{"formula": "SnCl4 (stannic chloride)", "sg": "P-43m, no. 215", "xc": "r2SCAN+D3(BJ)", "density [g/cm³]": 2.888, "mean distance to the nearest neighbour [Å]": 2.298, "lattice constant a [Å]": 5.311, "mean distance from the Cl site to its first shell of neighbours [Å]": 2.298}
{"formula": "TaW5", "sg": "Cmmm, no. 65", "xc": "GGA-PBE", "density [g/cm³]": 18.56, "mean distance to the nearest neighbour [Å]": 2.755, "lattice constant a [Å]": 3.202, "lattice constant b [Å]": 13.59, "lattice constant c [Å]": 4.526, "mean distance from the Ta site to its 8 nearest neighbours [Å]": 2.786}
{"formula": "InAl6P2Sb5", "sg": "R3m, no. 160", "xc": "GGA-PBEsol", "density [g/cm³]": 4.114, "mean distance to the nearest neighbour [Å]": 2.559, "lattice constant a [Å]": 4.255, "lattice constant c [Å]": 73.19, "mean distance from the Al site to its 4 nearest neighbours [Å]": 2.591}
{"formula": "AuCrS2", "sg": "R3m, no. 160", "experimental value": "a = 3.482, c = 21.463 Å (diffraction)", "xc": "GGA-PBE", "density [g/cm³]": 7.135, "mean distance to the nearest neighbour [Å]": 2.368, "lattice constant a [Å]": 3.540, "lattice constant c [Å]": 20.14, "mean distance from the Au site to its 5 nearest neighbours [Å]": 2.742}
{"formula": "NbTi", "sg": "Pm-3m", "xc": "GGA-PBEsol", "density [g/cm³]": 6.981, "mean distance to the nearest neighbour [Å]": 2.791, "lattice constant a [Å]": 3.223, "mean distance from the Ti site to its 8 nearest neighbours [Å]": 2.791}
{"formula": "SrAg2BiP", "sg": "I4mm, no. 107", "xc": "r²SCAN", "density [g/cm³]": 7.435, "mean distance to the nearest neighbour [Å]": 2.816, "lattice constant a [Å]": 4.272, "lattice constant c [Å]": 13.30, "mean distance from the Ag site to its 2 nearest neighbours [Å]": 2.622}
{"formula": "Li5InN2Te", "sg": "P4/mmm, no. 123", "xc": "LDA", "density [g/cm³]": 3.598, "mean distance to the nearest neighbour [Å]": 2.109, "lattice constant a [Å]": 4.231, "lattice constant c [Å]": 7.869, "mean distance from the In site to its 2 nearest neighbours [Å]": 2.108}
{"formula": "Ga4N3P", "sg": "P-6m2, no. 187", "xc": "PBE+D3(BJ)", "density [g/cm³]": 4.882, "mean distance to the nearest neighbour [Å]": 2.002, "lattice constant a [Å]": 3.468, "lattice constant c [Å]": 11.49, "mean distance from the Ga site to its 3 nearest neighbours [Å]": 2.002}
{"formula": "Ga3NAs2", "sg": "P3m1, no. 156", "xc": "GGA-PBE", "density [g/cm³]": 5.273, "mean distance to the nearest neighbour [Å]": 2.230, "lattice constant a [Å]": 3.804, "lattice constant c [Å]": 9.373, "mean distance from the N site to its 4 nearest neighbours [Å]": 2.182}
{"formula": "DyPt2Si2", "sg": "P4/nmm, no. 129", "xc": "GGA-PBEsol", "density [g/cm³]": 11.92, "mean distance to the nearest neighbour [Å]": 2.553, "lattice constant a [Å]": 4.168, "mean distance from the Dy site to its 18 nearest neighbours [Å]": 3.249}
{"formula": "cubic BaZrO3", "sg": "Pm-3m", "experimental value": "density = 6.23 g/cm³ (cubic perovskite, theoretical density), a = 4.185 Å (cubic)", "xc": "GGA-PBE", "density [g/cm³]": 6.062, "mean distance to the nearest neighbour [Å]": 2.291, "lattice constant a [Å]": 4.231, "mean distance from the Ba site to its 5 nearest neighbours [Å]": 2.992}
{"formula": "2H-indium(III) arsenide", "experimental value": "InAs (sphalerite, F-43m): density = 5.66 g/cm³", "xc": "GGA-PBEsol", "remark": "doubtful", "density [g/cm³]": 5.579}